zincblende OZn, (110) face, 6.4-Å-thick slab by HSE06@PBE -> ionization potential (IP) 7.5 eV; vs experiment: OZn (P63mc): ionisation energy = 8 eV (approximate)
S5Sc4Se, neutral S vacancy (site 3 of 5) in a sheet, 30-atom supercell by HSE06 hybrid DFT (remark: doubtful) -> ionization potential (IP) 5.1 eV
InGaZnO4 (indium gallium zinc oxide) (space group R3m), (11-20) face, 8.3-Å-thick slab by revPBE+D3(BJ) -> ionization potential (IP) 6.0 eV
AsO6PbSb (space group P312), (11-20) face, 5.2-Å-thick slab by r2SCAN meta-GGA -> ionization potential (IP) 7.1 eV
N2SiZn (space group P3m1), (11-20) face, 6.1-Å-thick slab by PBEsol+D3(BJ) -> ionization potential (IP) 5.4 eV
zinc-blende SiGe (space group F-43m), (110) surface, 13.8 Å film, hydrogen-capped by HSE06@PBE -> ionization potential (IP) 4.8 eV
InP (indium phosphide), (110) slab, thickness of about 8 Å, with substitution of the outermost P by Sb by GGA-PBE -> ionization potential (IP) 4.3 eV
WS2 (tungsten sulfide) (space group P6_3/mmc), 2D form, 1L by r2SCAN+rVV10 -> ionization potential (IP) 5.9 eV; vs experiment: WS2 (R3m): ionisation energy = 5.74 eV (film, 1 layer)
Bi2S3Sb2Te3, 2D form by revTPSS (remark: doubtful) -> ionization potential (IP) 6.1 eV
brizziite (NaO3Sb), (11-20) face, 5.3-Å-thick slab by DFT-LDA -> ionization potential (IP) 7.0 eV
Cd2SnO4 (cadmium tin oxide) (space group Pbam), (010) face, 14.9-Å-thick slab by GGA-PBE -> ionization potential (IP) 5.8 eV
alpha-Bi2Se3, 2D form, 2 monolayers by PBE+rVV10L -> ionization potential (IP) 5.6 eV